[r2SCAN] Ge5Si3 [P3m1]: theoretical smallest direct gap = 0.765 eV
[HSE06] Cs2Pb2Cl3Br3 [P-4m2], +2% biaxial strain in the (001) plane: theoretical smallest direct gap = 2.787 eV; vs lab value: unstrained CsPbBr1.5Cl1.5 (alloy, Pnma): band gap = 2.72 eV
[PBE] SnGeS4, two-dimensional (2D) nanosheet: theoretical smallest direct gap = 1.175 eV
[rev-vdW-DF2] sodium titanium molybdenum oxide (Na2TiMoO6) [R3], -1.5% biaxial strain in the (0001) plane: theoretical smallest direct gap = 2.117 eV
[B3LYP] Cd2AsBr [P3m1], on the lattice of Cd2AsI: theoretical smallest direct gap = 0.531 eV
[GW (G₀W₀@PBE)] BaTiO3 (barium metatitanate) [Amm2], -0.75% biaxial strain in the (010) plane: theoretical smallest direct gap = 3.893 eV; vs lab value: unstrained BaTiO3 (tetragonal, P4mm): smallest direct gap = 3.13 eV (single crystal, 298 K, from k^2 extrapolation, optical absorption edge)
[optB88-vdW] Ge4STe3 [Pm], -1% uniaxial strain along [001]: theoretical smallest direct gap = 0.390 eV
[LDA (VWN)] Al3PAs2 [P3m1], at 3 GPa: theoretical smallest direct gap = 2.216 eV
[HSE06] indium gallium telluride (InGaTe2) [P-6m2]: theoretical smallest direct gap = 0.950 eV
[HSE06@PBE] ZnSe (zinc monoselenide): theoretical smallest direct gap = 2.371 eV; vs lab value: band gap = 2.67 eV (cubic, 300 K)
[GW (G₀W₀@PBE)] zirconium titanium oxide (ZrTi3O8) [P2/m], -3% biaxial strain in the (010) plane: theoretical smallest direct gap = 3.528 eV
[HSE06@PBE] lanthanum lutetium aluminum oxide (LaLuAl2O6) [R32]: theoretical smallest direct gap = 7.063 eV